DFT results

## Rb3BAs2 (C2/c)
r²SCAN+rVV10 results
volume: 33.9 Å³ per atom
experimental value: volume 34.62 Å³/atom (diffraction)

## NbNiRuGa (#119)
DFT (r2SCAN) results
plasma frequency: 1.59 eV
rms Fermi velocity: 3.04 ×10⁵ m/s
resistivity times mean free path: 69.7 ×10⁻¹⁶ Ω m²
lowest plasma frequency: 1.52 eV
highest plasma frequency: 1.73 eV
resistivity times mean free path along best axis: 48.7 ×10⁻¹⁶ Ω m²

## Ba<sub>3</sub>Au<sub>3</sub>Zn<sub>8</sub> (#12)
DFT (r2SCAN) results
reflectance (450 nm): 58 %
reflectance (550 nm): 59 %
reflectance (633 nm): 65 %
reflectance (650 nm): 65 %

## KNbO3 (Amm2)
r²SCAN shifted to the HSE06 gap results
refractive index at long wavelengths: 2.15
electronic permittivity: 4.60
refractive index at 589 nm: 2.22
birefringence at long wavelengths: 0.091
birefringence at 589 nm: 0.113
Abbe number: 22
experimental value: refractive index 2.33 (at 633 nm), electronic permittivity 4.5 (single crystal, at 1060 nm, square of refractive index at 1.06 um), size of the birefringence 0.1478 (single crystal)

## Ba<sub>2</sub>GaGe (#11)
DFT (r2SCAN) results
volume: 34.4 Å³ per atom

## V3NiIr2Ga2Al (Amm2)
DFT (r2SCAN) results
electrons per atom (filled shells, Ga 4s): 1.1
band centre from the Fermi level (filled shells, Ga 4s): -7.59 eV
electrons per atom (filled shells, Ga 4p): 2.5
band centre from the Fermi level (filled shells, Ga 4p): -3.96 eV
electrons per atom (filled shells, Al 3p): 2.4
band centre from the Fermi level (filled shells, Al 3p): -3.89 eV

## alpha-Zn2P2O7 (C2/c)
DFT (r2SCAN) results
hole mass (at 13° from [10−1]): 1.1 m_e
hole mass (along b): 2.1 m_e
hole mass (at 27° from [101]): 9.5 m_e

## AgGe2BO6 (C2/c)
DFT (r2SCAN) results
bulk over shear modulus: 2.02
longitudinal sound speed: 5.12 km/s
transverse sound speed: 2.80 km/s
mean sound speed: 3.12 km/s
Debye temperature: 399 K
minimum lattice thermal conductivity: 1.1 W/(m K)